Computed values

tetragonal MnAuIn4 [I422] | DFT-PBEsol | calculated energy gap 0.00 eV
tetragonal CsKAgBiI4Br2 [I-4m2] | HSE06@PBE | calculated energy gap 1.47 eV
orthorhombic WMo2 [Fmmm], (010)-oriented surface, 6.7 Å film | DFT-PBEsol | calculated energy gap 0.00 eV
orthorhombic Sc2Hf5ZrN2 [Amm2] | DFT-PBEsol | calculated energy gap 0.00 eV
Bi3SbTe6 [Cm], sheet, 3 layers | PBE+D4 | calculated energy gap 0.39 eV
EuFe2As2 [I4/mmm] | DFT-PBEsol | calculated energy gap 0.00 eV [lab value: band gap 0 eV (tetragonal ThCr2Si2-type, metallic, no gap)]
monoclinic ScAl5N6 [C2/m], (010)-oriented surface, 4.4 Å film | DFT-PBEsol | calculated energy gap 0.00 eV
fcc Ni, (111)-oriented surface, 16.2 Å film | DFT-PBEsol | calculated energy gap 0.00 eV [lab value: bulk Ni (Fm-3m): band gap 0 eV (a metal, no gap)]